Simulation summary

compound & symmetry & system & theory & remark & result & observed \\
\hline
Cu3Au-type Pt$_3$Zn & - & iridium substituting for platinum, 1 in 24 & DFT (PBEsol) & - & DOS near E$_F$ (about ±0.4 eV) 0.753 states/eV per atom & - \\
Mo$_4$S$_3$Se$_5$ & Cm, No. 8 & 2D slab, 1 layer & DFT-LDA & doubtful & ionization potential (IP) 5.71 eV & - \\
O$_8$PbSiZr$_2$ & I$\bar{4}$m2, No. 119 & - & DFT (PBEsol) & - & theoretical VBM–CBM gap 2.18 eV & - \\
Ge$_3$Pb & P$\bar{4}$m2, No. 115 & antimony substituting for lead, 1 in 8 & DFT (PBEsol) & - & substitutional energy -0.17 eV & - \\
GaInSSe & - & lead substituting for indium in a sheet, 1 in 9 & DFT (PBEsol) & - & unit cell dimension a 3.799 angstrom; thickness excluding van der Waals radii 5.129 angstrom; average of the 4 shortest interatomic distances from the doping site 2.748 angstrom; relative change in area per atom 1.204 % & - \\
C$_2$GeSi$_2$Sn & Cm, No. 8 & neutral missing germanium atom, 36-atom cell, from the pure elements & DFT-LDA & - & defect formation enthalpy ΔH$_f$ 1.16 eV & - \\
Al$_2$CuRh & Pmm2, No. 25 & neutral missing rhodium atom (site 3 of 3), 24-atom cell, from the pure elements & DFT (PBE) & doubtful: it includes the strain energy of another functional's geometry & defect formation enthalpy ΔH$_f$ 1.64 eV & - \\
Pt & Fm$\bar{3}$m, No. 225 & - & RPBE+SOC & - & DOS near E$_F$ (about ±0.2 eV) 1.588 states/eV per atom; Fermi velocity averaged over the Fermi surface 4.041 10⁵ m/s & - \\
Na3YCl6 & R-3 & (11-20) surface, 7.0 Å film & r2SCAN meta-GGA & doubtful: it includes the strain energy of another functional's geometry & specific surface energy 0.31 J/m2 & - \\
Co2Os & C2/c & - & PET-OMat-S (machine-learned potential) & - & K$_0$ 245 GPa & - \\
FeNi$_2$Ti$_2$Zr & P2$_1$/m, No. 11 & (0 1 0) surface, 4.1 Å film & DFT (PBE) & doubtful: it includes the strain energy of another functional's geometry & specific surface energy 1.95 J/m2 & - \\
MoS$_4$W & Pmma, No. 51 & 2D slab, 1 layer & HSE06 hybrid DFT & - & theoretical VBM–CBM gap 2.34 eV & MoS4W (alloy, P63/mmc): band gap = 2.2 eV (1 layer, 300 K, scanning tunnelling spectroscopy) \\
Mo$_2$Nb$_2$W & I4/mmm, No. 139 & - & DFT (PBE) & - & stiffness matrix element C33 389.3 GPa; stiffness matrix element C44 79.27 GPa; Poisson's ratio (Hill) 0.320; longitudinal acoustic velocity (polycrystalline average) 5.647 km/s; transverse elastic wave velocity in the polycrystal 2.907 km/s; θ$_D$ from elastic constants 379.4 K & - \\
Ta3Nb3S4O4 & Pm & - & DFT (PBE) & - & E$_f$ -1.41 eV atom⁻¹ & - \\
Ge$_2$InTe$_5$Y & P3m1, No. 156 & neutral missing tellurium atom (next to 3 Ge and 3 Y), 36-atom cell, from the pure elements & r2SCAN meta-GGA & doubtful: it includes the strain energy of another functional's geometry & defect formation enthalpy ΔH$_f$ 2.66 eV & - \\
BrNTi$_2$ & P$\bar{6}$m2, No. 187 & (11$\bar{2}$0) surface, 7.7 Å film & DFT (PBE) & - & specific surface energy 0.40 J/m2 & - \\
In & I-43d & (001) surface, 9.0 Å film & r2SCAN meta-GGA & - & average nearest-neighbor distance 3.014 angstrom; z$_{max}$ − z$_{min}$ of the slab's atomic positions 7.731 angstrom; minimum interatomic distance 2.984 angstrom & - \\
NbMoAl10 & P312 & - & rev-vdW-DF2 & - & DOS near E$_F$ (about ±0.4 eV) 0.419 states/eV per atom & - \\
C$_2$HfTa & P4/mmm, No. 123 & (1 1 0) surface, 6.8 Å film & optB88-vdW & - & work function 3.53 eV & - \\
AsBrCaCd & P$\bar{6}$m2, No. 187 & (11$\bar{2}$0) surface, 9.6 Å film & DFT (PBEsol) & - & specific surface energy 0.09 J/m2 & - \\
Bi$_3$SbSeTe$_5$ & Cm, No. 8 & (0 1 0) surface, 4.3 Å film & LAK & - & EA 3.38 eV & - \\
tetragonal AuCsI$_3$ & I4/mmm, No. 139 & - & DFT (PBEsol) & - & atomic volume 39.3 Å³ per atom & volume = 41.49 Å³/atom (297 K, diffraction) \\
Cs$_2$I$_6$Pd & I4/mmm, No. 139 & (1 0 0) surface, 17.7 Å film & DFT (PBEsol) & - & EA 5.46 eV & - \\
beta-BFe & - & - & r2SCAN meta-GGA & - & DOS near E$_F$ (about ±0.2 eV) 0.591 states/eV per atom; spin polarization P close to the Fermi level -36.30 %; largest local magnetic moment (spin contribution) 1.959 μB & ordered moment = 1.1 μB (for Fe, 4 K, magnetisation) \\
SnBiSbTe4 & R3m & neutral Bi vacancy, 28-atom cell, from the pure elements & r²SCAN+rVV10 & doubtful: it includes the strain energy of another functional's geometry & defect formation enthalpy ΔH$_f$ 1.93 eV & - \\
SrCaTi2O6 & I-42m & (100) surface, 5.4 Å film & DFT (PBEsol) & - & average nearest-neighbor distance 1.942 angstrom; z$_{max}$ − z$_{min}$ of the slab's atomic positions 4.525 angstrom; minimum interatomic distance 1.764 angstrom & - \\
Nb$_3$S$_4$ & P6$_3$/m, No. 176 & neutral interstitial carbon atom, 28-atom cell & DFT (PBE) & - & DOS near E$_F$ (about ±0.4 eV) 0.314 states/eV per atom & - \\
MoN$_2$Ti & P3m1, No. 156 & - & WC & doubtful: it includes the strain energy of another functional's geometry & E$_f$ -1.35 eV atom⁻¹ & - \\
FeMnPdSi & F$\bar{4}$3m, No. 216 & (1 1 0) surface, 4.1 Å film & DFT (PBEsol) & - & magnetization M 1.28 μB per atom & - \\
In5AlN2Sb4 & Pm & neutral N vacancy (site 1 of 2), 24-atom cell & DFT-LDA & - & DOS near E$_F$ (about ±0.4 eV) 0.265 states/eV per atom & - \\
WZ AlAs & - & neutral missing arsenic atom, 36-atom cell, As-rich & PET-OMat-S (machine-learned potential) & - & defect formation enthalpy ΔH$_f$ 3.73 eV & - \\
BeBr2 & C2/c & Ag substituting for Be, 1 in 10 & PBE+D3(BJ) & - & total magnetic moment per cell 1 μB; largest local magnetic moment (spin contribution) 0.250 μB & - \\